{"compound": "CsAgCdSe2", "space_group": "I-4m2", "system": "in the CsAgCdTe2 lattice", "method": "GW (G0W0@r2SCAN)", "computed smallest direct gap [eV]": 1.715, "median energy of optical excitations [eV]": 5.974}
{"compound": "dicobalt boride", "space_group": "P63/mmc", "system": "in the Pt2B lattice", "method": "LDA", "net magnetization [μB per atom]": 0.72, "expt.": "unstrained Co2B (Al2Cu type, I4/mcm): saturation moment per atom = 0.507 μB (bulk magnetic measurements)"}
{"compound": "La2GaTe", "space_group": "P4/mmm", "method": "GGA-PBEsol", "incompressibility [GPa]": 57}
{"compound": "ScAg3As2O8", "space_group": "C2/m", "system": "+1.6% biaxial strain in the (100) plane", "method": "HSE", "cell volume per atom [A^3/atom]": 13.8}
{"compound": "CsRb2AsO4", "space_group": "I-42m", "method": "HSE", "computed energy band gap [eV]": 4.91}
{"compound": "WSnPt2S8", "space_group": "C2/m", "method": "GGA-PBEsol", "mean density of states in a window of roughly ±0.4 eV centred on EF [states/eV per atom]": 0.352}
{"compound": "UAuAs2", "space_group": "P4/nmm", "method": "HSE12s", "computed energy band gap [eV]": 0.00}
{"compound": "Ca3Sc3Sn2TaO14", "space_group": "P321", "system": "at a pressure of 6 GPa", "method": "HSE", "computed energy band gap [eV]": 4.81}
{"compound": "POBr3", "space_group": "Aem2", "method": "HSE06+D3", "computed smallest direct gap [eV]": 4.642}
{"compound": "Hf3NiC", "space_group": "Cmcm", "method": "BEEF-vdW", "mean density of states in a window of roughly ±0.2 eV centred on EF [states/eV per atom]": 0.682}
{"compound": "niobium(IV) sulfide", "space_group": "P63/mmc", "method": "HSE06+D3(BJ)", "mean density of states in a window of roughly ±0.4 eV centred on EF [states/eV per atom]": 0.465}
{"compound": "C6H4IN3", "space_group": "Fdd2", "method": "TASK", "remark": "doubtful", "electron band mass [m_0]": 1.33}
{"compound": "In2Ga3N5", "space_group": "R3m", "system": "+1% uniaxial strain along [11-20], other dimensions held", "method": "GFN1-xTB (tight binding)", "total energy per atom referenced to zero strain [meV/atom]": 0.646, "uniaxial tensile stress (negative in compression) [GPa]": 1.424}
{"compound": "InPd4NiSn2", "space_group": "Amm2", "method": "r²SCAN", "mean density of states in a window of roughly ±0.2 eV centred on EF [states/eV per atom]": 0.468}
{"compound": "delta-hafnium(III) nitride", "system": "+2.4% [111] uniaxial strain", "method": "r²SCAN", "cell volume per atom [A^3/atom]": 11.7, "expt.": "unstrained HfN (Fm-3m): volume = 11.53 Å³/atom (diffraction)"}
{"compound": "fergusonite LuNbO4", "space_group": "C2/c", "system": "+1% uniaxial strain along [010]", "method": "HSE", "unit-cell edge length a [Å]": 6.970, "b-axis lattice constant [Å]": 10.97, "c [Å]": 5.029, "density [g/cm3]": 7.683, "average nearest-neighbor distance [Å]": 1.936, "minimum distance from O to its nearest neighbors [Å]": 1.843, "expt.": "LuNbO4 (C2/c): a = 6.981, b = 10.827, c = 5.041 Å (single crystal, single-crystal X-ray diffraction, on the paper's own axes)"}
{"compound": "La2Fe2O3S2", "space_group": "I4/mmm", "system": "-2.4% [110] uniaxial strain", "method": "GGA-PBEsol", "cell volume per atom [A^3/atom]": 15.3}
{"compound": "Cd6Si2NF", "space_group": "Fm-3m", "system": "on the lattice of Ca6Si2NF", "method": "HSE", "mean density of states in a window of roughly ±0.2 eV centred on EF [states/eV per atom]": 0.290}
{"compound": "rubidium fluoride", "space_group": "R3m", "method": "HSE06+BSE", "binding energy Eb of the lowest-energy direct exciton [eV]": 1.402, "lowest bright exciton energy [eV]": 6.018, "refractive index at 589 nm including excitonic effects": 1.510, "expt.": "RbF (Fm-3m): exciton binding energy = 0.8 eV; RbF (cubic, Fm-3m): refractive index = 1.396 (at 589 nm)"}
{"compound": "Y3NiZn2Al3", "space_group": "P-62m", "system": "[0001] axis strained by +2%, remaining dimensions unchanged", "method": "LDA", "computed energy band gap [eV]": 0.00}
{"compound": "α-stannous selenide", "method": "r2SCAN+rVV10", "electron band mass [m_0]": 0.22}
{"compound": "MoZrSeTe3", "space_group": "P3m1", "system": "sheared by +1.5% between the [11-20] and [0001] axes", "method": "rVV10", "mean density of states in a window of roughly ±0.4 eV centred on EF [states/eV per atom]": 0.375, "total energy per atom referenced to zero strain [meV/atom]": 0.145, "stress in shear [GPa]": 0.107}
{"compound": "CsCrTe2", "space_group": "R3m", "system": "-1% biaxial strain parallel to (0001)", "method": "r²SCAN", "cell volume per atom [A^3/atom]": 32.5}
{"compound": "FeV2S4", "space_group": "C2/m", "method": "HSE", "remark": "doubtful: the cell isn't fully relaxed", "net magnetization [μB per atom]": 1.14}
{"compound": "Hf2Sn3Te10", "space_group": "C2/m", "method": "r2SCAN+D3(BJ)", "density [g/cm3]": 6.825, "average nearest-neighbor distance [Å]": 2.896, "unit-cell edge length a [Å]": 15.22, "b-axis lattice constant [Å]": 3.976, "c [Å]": 16.03, "angle β between the conventional lattice vectors a and c [degrees]": 93.66}
{"compound": "hafnium sesquioxide", "space_group": "C2/m", "method": "r²SCAN", "mean density of states in a window of roughly ±0.2 eV centred on EF [states/eV per atom]": 0.322}
{"compound": "B2 ScCu", "space_group": "Pm-3m", "method": "SCAN", "cell volume per atom [A^3/atom]": 16.8, "expt.": "volume = 17.26 Å³/atom (diffraction)"}
{"compound": "La2Pd6In", "space_group": "P-3m1", "method": "SOGGA", "E_form [eV atom⁻¹]": -0.70}
{"compound": "Zr2SnTiTe8", "space_group": "C2/m", "method": "HSE06+D3(BJ)", "mean density of states in a window of roughly ±0.4 eV centred on EF [states/eV per atom]": 0.247}
{"compound": "CaSr3Pd", "space_group": "I4mm", "method": "PET-MAD-S 1.6 (machine-learned potential)", "remark": "without LO-TO splitting", "highest phonon wavenumber at q = 0 (without LO–TO splitting) [cm^-1]": 163}
{"compound": "NaBa2O6Cl", "space_group": "Fm-3m", "method": "WC", "remark": "doubtful: it includes the strain energy of another functional's geometry", "E_form [eV atom⁻¹]": -1.34}
{"compound": "Hf2Nb2WC5", "space_group": "R3m", "system": "R3m-ordered, unlike-pair fraction 10%", "method": "GGA-PBEsol", "mean density of states in a window of roughly ±0.4 eV centred on EF [states/eV per atom]": 0.308, "relative energy taking the R3m atomic ordering with 20% unlike-species pairs as zero [meV/atom]": 20.09}